First-principles data

crystal; space group; case; expt.; functional; remark; volume [Å³ per atom]
rhombohedral HfWCAl; R3m, No. 160; -; -; MACE-MPA-0 (machine-learned potential); -; 15.0
NaCl-type LaAs; -; -; volume 28.72 Å³/atom (diffraction); DFT-PBE; -; 29.7
CdHgZn3S5; R3m; -; -; DFT-PBEsol; -; 21.5
tetragonal LaFeAl2O6; P4/mmm, No. 123; -; -; DFT (r2SCAN); not the ground state; 10.1
rhombohedral GeSi13; R3m, No. 160; biaxially strained by +3.6% in the (0001) plane; -; PET-OMat-S (machine-learned potential); -; 21.8
trigonal ordered WS0.5Se1.5; P3m1, No. 156; -; -; PBE+D3(BJ); -; 19.2
Ru3PtRh2; P3m1; -1% biaxial strain in the (0001) plane; -; DFT (LDA); -; 13.3
trigonal PbRhPAs; P3m1, No. 156; -; -; DFT-PBEsol; -; 23.2